Within r2SCAN, Cu2IrTi [P4/nmm] is found to have a calculated band gap of 0.00 eV. Within HISS, Ni3In [P63/mmc] (+1.5% biaxial strain in the (11-20) plane) (remark: doubtful: the cell isn't fully relaxed) is found to have a calculated band gap of 0.00 eV. In experiments on unstrained Ni3In (P63/mmc), the band gap is 0 eV (a metal, no gap). Ca3V2O8 [C2/m] was studied in r2SCAN+D3(BJ), where its calculated band gap equals 3.93 eV. In the lab, Ca3V2O8 (R3c) shows a band gap of 3.55 eV (powder, UV-vis diffuse reflectance). Within HSE06, BiBa2I [R-3m] is found to have a calculated band gap of 1.47 eV.